Simulation summary

silver indium telluride (AgInTe2) (P-4m2) was studied in r2SCAN, where its volume equals 34.0 Å³ per atom. In the lab, AgInTe2 (I-42d) shows a volume of 33.02 Å³/atom (diffraction).